Calculated properties

Within PBE+U, K2NiCrF7 (Imma) is found to have a volume of 14.9 Å^3/atom.
Within PBE+U, Tl2CoGaF7 (Imma) is found to have a volume of 16.0 Å^3/atom.
NaCl-type GaAs was studied in GFN1-xTB (tight binding), where its volume equals 19.6 Å^3/atom. Experiment gives GaAs (F-43m) a volume of 22.59 Å³/atom (diffraction).
Within PBEsol, HfZrCN (P2/m) (ordered P2/m structure with 25% unlike-atom pairs) is found to have a volume of 12.1 Å^3/atom.
Within SevenNet-l3i5+D3(BJ) (machine-learned potential), ZrPtS4 (P2/m) (-3% biaxial strain parallel to (100)) is found to have a volume of 18.7 Å^3/atom.
Within r2SCAN+D3(BJ)-ATM, rhombohedral KNbO3 (R3m) (starting from the R3m structure) is found to have a volume of 12.9 Å^3/atom. In the lab, KNbO3 (P4mm) shows a volume of 12.98 Å³/atom (diffraction).
Nb4As2O (P-6m2) was studied in WC, where its volume equals 16.6 Å^3/atom.
Within PBE+D3(BJ), HfSSe (P3m1) is found to have a volume of 22.9 Å^3/atom.